Calculated properties

Formula  Space group  Functional  Result  expt.
SrMgCoN2  C2/m  Boltzmann equation in r²SCAN  share of the lattice thermal conductivity that is tunnelling between modes at 300 K by the Boltzmann equation in r2SCAN 1.53 %; mean width of the phonons, as a share of their frequency, in r2SCAN at 300 K 1.6 %  -
KLiTe  P4/nmm  Boltzmann equation in r²SCAN  share of the lattice thermal conductivity that is tunnelling between modes at 300 K by the Boltzmann equation in r2SCAN 2.84 %; ratio of the lattice thermal conductivity in r2SCAN with dispersion forces at 300 K in the best direction to that in the worst 1.92; lattice thermal conductivity in r2SCAN with dispersion forces at 300 K in the worst direction 1.47 W/(m K); mean width of the phonons, as a share of their frequency, in r2SCAN with dispersion forces at 300 K 2.16 %; mean lattice thermal conductivity in r2SCAN (with dispersion forces for layers and chains) at 300 K 2.37 W/(m K)  -
Pr2O2Se (praseodymium oxyselenide)  P-3m1  Boltzmann equation in r²SCAN  share of the lattice thermal conductivity that is tunnelling between modes at 300 K by the Boltzmann equation in r2SCAN 0.76 %; ratio of the best direction's lattice thermal conductivity to the worst's at 300 K by the Boltzmann equation in r2SCAN 1.46; lattice thermal conductivity in r2SCAN at 300 K in the worst direction 10.17 W/(m K); mean width of the phonons, as a share of their frequency, at 300 K by the Boltzmann equation in r2SCAN 1.30 %; mean lattice thermal conductivity at 300 K by the Boltzmann equation in r2SCAN 13.26 W/(m K)  -
Cd3BeTe4  P-43m  Boltzmann equation in r²SCAN  share of the lattice thermal conductivity that is tunnelling between modes at 300 K by the Boltzmann equation in r2SCAN 1.98 %; ratio of the best direction's lattice thermal conductivity to the worst's at 300 K by the Boltzmann equation in r2SCAN 1.00; lattice thermal conductivity in its worst direction at 300 K by the Boltzmann equation in r2SCAN 4.71 W/(m K); mean width of the phonons, as a share of their frequency, at 300 K by the Boltzmann equation in r2SCAN 1.18 %; mean lattice thermal conductivity in r2SCAN at 300 K 4.7 W/(m K)  -
Ca5CrN5  C2/m  Boltzmann equation in r²SCAN+rVV10  share of the lattice thermal conductivity that is tunnelling between modes at 300 K by the Boltzmann equation in r2SCAN 9.37 %; ratio of the best direction's lattice thermal conductivity to the worst's at 300 K by the Boltzmann equation in r2SCAN 1.62; lattice thermal conductivity in its worst direction at 300 K by the Boltzmann equation in r2SCAN 2.72 W/(m K); mean width of the phonons, as a share of their frequency, at 300 K by the Boltzmann equation in r2SCAN 2.24 %; mean lattice thermal conductivity in r2SCAN with dispersion forces at 300 K 3.83 W/(m K)  -
BaZnO2 (barium zinc oxide)  P3_121  Boltzmann equation in r²SCAN  share of the lattice thermal conductivity that is tunnelling between modes at 300 K by the Boltzmann equation in r2SCAN 9.37 %; ratio of the best direction's lattice thermal conductivity to the worst's at 300 K by the Boltzmann equation in r2SCAN 1.16; lattice thermal conductivity in its worst direction at 300 K by the Boltzmann equation in r2SCAN 2.72 W/(m K); mean width of the phonons, as a share of their frequency, at 300 K by the Boltzmann equation in r2SCAN 3.17 %; mean lattice thermal conductivity at 300 K by the Boltzmann equation in r2SCAN 2.87 W/(m K); mean lattice thermal conductivity in r2SCAN at 300 K in grains of 20 nm 1.25 W/(m K)  -
ErOBr  P4/nmm  Boltzmann equation in r²SCAN+rVV10  share of the lattice thermal conductivity that is tunnelling between modes at 300 K by the Boltzmann equation in r2SCAN 1.50 %; ratio of the best direction's lattice thermal conductivity to the worst's at 300 K by the Boltzmann equation in r2SCAN 10.66; lattice thermal conductivity in its worst direction at 300 K by the Boltzmann equation in r2SCAN 0.90 W/(m K); mean width of the phonons, as a share of their frequency, at 300 K by the Boltzmann equation in r2SCAN 1.40 %; mean lattice thermal conductivity in r2SCAN with dispersion forces at 300 K 6.69 W/(m K)  -
Cu2Ga2Se3S  C2  Boltzmann equation in r²SCAN  share of the lattice thermal conductivity that is tunnelling between modes at 300 K by the Boltzmann equation in r2SCAN 1.40 %; ratio of the best direction's lattice thermal conductivity to the worst's at 300 K by the Boltzmann equation in r2SCAN 1.11; lattice thermal conductivity in its worst direction at 300 K by the Boltzmann equation in r2SCAN 6.77 W/(m K); mean width of the phonons, as a share of their frequency, at 300 K by the Boltzmann equation in r2SCAN 2.11 %; mean lattice thermal conductivity in r2SCAN at 300 K 7.05 W/(m K)  -
CdGaON  Pca2_1  Boltzmann equation in r²SCAN  share of the lattice thermal conductivity that is tunnelling between modes at 300 K by the Boltzmann equation in r2SCAN 1.16 %; ratio of the best direction's lattice thermal conductivity to the worst's at 300 K by the Boltzmann equation in r2SCAN 1.38; lattice thermal conductivity in r2SCAN at 300 K in the worst direction 12.2 W/(m K); mean width of the phonons, as a share of their frequency, at 300 K by the Boltzmann equation in r2SCAN 0.95 %; mean lattice thermal conductivity at 300 K by the Boltzmann equation in r2SCAN 14.08 W/(m K)  -
MgCdSn2P4  I-4  Boltzmann equation in r²SCAN+rVV10  share of the lattice thermal conductivity that is tunnelling between modes at 300 K by the Boltzmann equation in r2SCAN 0.34 %; ratio of the lattice thermal conductivity in r2SCAN with dispersion forces at 300 K in the best direction to that in the worst 1; lattice thermal conductivity in r2SCAN with dispersion forces at 300 K in the worst direction 14.57 W/(m K); mean width of the phonons, as a share of their frequency, in r2SCAN with dispersion forces at 300 K 0.6 %; mean lattice thermal conductivity at 300 K by the Boltzmann equation in r2SCAN 14.57 W/(m K)  -
chalcopyrite copper aluminium ditelluride  -  Boltzmann equation in r²SCAN+rVV10  share of the lattice thermal conductivity that is tunnelling between modes at 300 K by the Boltzmann equation in r2SCAN 0.99 %; ratio of the best direction's lattice thermal conductivity to the worst's at 300 K by the Boltzmann equation in r2SCAN 1.04; lattice thermal conductivity in its worst direction at 300 K by the Boltzmann equation in r2SCAN 10.71 W/(m K); mean width of the phonons, as a share of their frequency, at 300 K by the Boltzmann equation in r2SCAN 0.92 %; mean lattice thermal conductivity in r2SCAN with dispersion forces at 300 K 11.0 W/(m K)  thermal conductivity = 5.6 W/(m K) (300 K, less the electrons' part)
YMoN2  Pnma  Boltzmann equation in r²SCAN  share of the lattice thermal conductivity that is tunnelling between modes at 300 K by the Boltzmann equation in r2SCAN 0.94 %; mean width of the phonons, as a share of their frequency, in r2SCAN at 300 K 0.5 %  -
pyrite-type CdSe2  -  Boltzmann equation in r²SCAN+rVV10  share of the lattice thermal conductivity that is tunnelling between modes at 300 K by the Boltzmann equation in r2SCAN 13.08 %; ratio of the best direction's lattice thermal conductivity to the worst's at 300 K by the Boltzmann equation in r2SCAN 1.00; lattice thermal conductivity in its worst direction at 300 K by the Boltzmann equation in r2SCAN 1.70 W/(m K); mean width of the phonons, as a share of their frequency, at 300 K by the Boltzmann equation in r2SCAN 4.29 %; mean lattice thermal conductivity at 300 K by the Boltzmann equation in r2SCAN 1.70 W/(m K); mean lattice thermal conductivity in r2SCAN with dispersion forces at 300 K in grains of 20 nm 0.893 W/(m K)  -
orthorhombic zinc silicon nitride  -  Boltzmann equation in r²SCAN  share of the lattice thermal conductivity that is tunnelling between modes at 300 K by the Boltzmann equation in r2SCAN 0.40 %; ratio of the best direction's lattice thermal conductivity to the worst's at 300 K by the Boltzmann equation in r2SCAN 1.18; lattice thermal conductivity in its worst direction at 300 K by the Boltzmann equation in r2SCAN 50.96 W/(m K); mean width of the phonons, as a share of their frequency, at 300 K by the Boltzmann equation in r2SCAN 0.75 %; mean lattice thermal conductivity at 300 K by the Boltzmann equation in r2SCAN 54.60 W/(m K); mean lattice thermal conductivity in r2SCAN at 300 K in grains of 20 nm 4.76 W/(m K)  -
BaIn2Sb4  Pnma  Boltzmann equation in r²SCAN+rVV10  share of the lattice thermal conductivity that is tunnelling between modes at 300 K by the Boltzmann equation in r2SCAN 12.00 %; ratio of the best direction's lattice thermal conductivity to the worst's at 300 K by the Boltzmann equation in r2SCAN 2.58; lattice thermal conductivity in its worst direction at 300 K by the Boltzmann equation in r2SCAN 0.62 W/(m K); mean width of the phonons, as a share of their frequency, at 300 K by the Boltzmann equation in r2SCAN 1.80 %; mean lattice thermal conductivity at 300 K by the Boltzmann equation in r2SCAN 1.03 W/(m K)  thermal conductivity = 1.7 W/(m K) (polycrystal, 298 K, ingot sample, total, approximate)
wurtz-stannite copper cadmium tin sulphide  -  Boltzmann equation in r²SCAN+rVV10  share of the lattice thermal conductivity that is tunnelling between modes at 300 K by the Boltzmann equation in r2SCAN 2.32 %; ratio of the lattice thermal conductivity in r2SCAN with dispersion forces at 300 K in the best direction to that in the worst 1.3; lattice thermal conductivity in r2SCAN with dispersion forces at 300 K in the worst direction 4.75 W/(m K); mean width of the phonons, as a share of their frequency, in r2SCAN with dispersion forces at 300 K 1.7 %; mean lattice thermal conductivity at 300 K by the Boltzmann equation in r2SCAN 5.55 W/(m K)  -